Calculated properties

1. GdPt3 in Pm-3m, at the lattice parameters of GdIr3: PBEsol+U net moment 1.75 μB/atom
2. indium mononitride (InN): GFN1-xTB (tight binding) shear modulus (Hill average) 28.52 GPa, Young's modulus (Hill average) 76.13 GPa, elastic constant C11 118.7 GPa, elastic constant C12 57.09 GPa, elastic constant C13 52.35 GPa, elastic constant C33 131.1 GPa; vs measured: C12 = 104 GPa (298 K); InN (P63mc): C11 = 225 GPa (film, grazing-incidence inelastic x-ray scattering), C13 = 108 GPa (film, grazing-incidence inelastic x-ray scattering), C33 = 265 GPa (film, grazing-incidence inelastic x-ray scattering)
3. InGaSSe in P3m1, -3% biaxial strain in the (0001) plane: PBE+D3(BJ) strain normal to the (0001) plane 2.003 %
4. hexagonal boron nitride, (0001) in-plane biaxial strain of -2%: rev-vdW-DF2 (remark: without LO-TO splitting) top optical phonon 1459 cm-1; vs measured: unstrained BN (hexagonal, AA' stacking, P63/mmc): highest zone-centre phonon = 1367 cm⁻¹ (infrared spectroscopy)